Q: What does PBE give for ordered Nb0.5Ta0.5Si0.5Ge0.5 in Pmm2, #25 (external pressure of 16 GPa)?
A: The lattice constant a is 3.170 Å, the lattice constant b is 8.026 Å, the lattice constant c is 4.810 Å, the density is 10.16 g/cm³, the mean distance to the nearest neighbour is 2.636 Å and the mean distance from the Nb site to its 12 nearest neighbours is 2.810 Å.

Task: estimate the MACE-MPA-0 (machine-learned potential) result for disilicon dinitride oxide in Cmc2_1, #36 (biaxial ε∥ = +3%, (001) plane).
Answer: lowest optical phonon at the zone centre (negative if imaginary) 183.1 cm⁻¹

Task: estimate the GW (G0W0@PBEsol) result for Sc2GaAlO6 in R3.
Answer: calculated smallest direct gap 7.004 eV

Task: estimate the GFN1-xTB (tight binding) result for α-titanium.
Answer: lowest optical phonon at the zone centre (negative if imaginary) 152.0 cm⁻¹

Q: What does r²SCAN give for ordered Al0.75In0.25N in Cm, #8 (-0.75% uniaxial deformation along [010]) (remark: doubtful)?
A: The hole mass (harmonic mean over directions) is 0.857 m_e.

Q: What does SCAN give for ordered Hf0.5Ti0.5Si in P2_1/m, #11?
A: The density of states within about 0.2 eV of the Fermi level is 0.244 states/eV per atom.

Q: What does LDA give for elpasolite caesium lithium yttrium chloride (-1.6% uniaxial deformation along [001])?
A: The volume is 25.8 Å³ per atom.
In the lab, unstrained Cs2LiYCl6 (Fm-3m) shows a volume of 28.82 Å³/atom (diffraction).

Task: estimate the r²SCAN result for PtSb4 in Ccce.
Answer: density of states within about 0.4 eV of the Fermi level 0.539 states/eV per atom